Simulation summary

| compound | space group | system | theory | remark | result | expt. |
|---|---|---|---|---|---|---|
| HfPtS4 | P2/m | +3% uniaxial strain along [100] | PBE+D3(BJ) | - | computed E_g^dir 0.938 eV | - |
| BaZrO2I2 | P4mm | on the lattice of SrZrO2I2 | PBE+D3(BJ) | - | CBM effective mass 0.65 mₑ | - |
| CuAuCs6O2 | P-6m2, hexagonal | under biaxial strain of -0.5% in the (0001) plane | DFT (PBEsol) | doubtful | unit cell dimension c 6.956 Å; strain perpendicular to the (0001) plane -0.112 % | - |
| BaGd2PdO5 | P4/mbm | - | PBE+U | - | volume 14.6 Å^3/atom | volume = 14.25 Å³/atom (diffraction) |